Calculations on the zirconium tin silicide Zr6Sn2Si (P-62m) with r2SCAN yield an enthalpy of formation of -0.7 eV atom⁻¹.
With PBE, we obtain for ditantalum boride (Ta2B) (I4/m) (spin-unpolarized) a volume of 14 A^3/atom. Experiment gives Ta2B (I4/mcm) a volume of 13.56 Å³/atom (diffraction).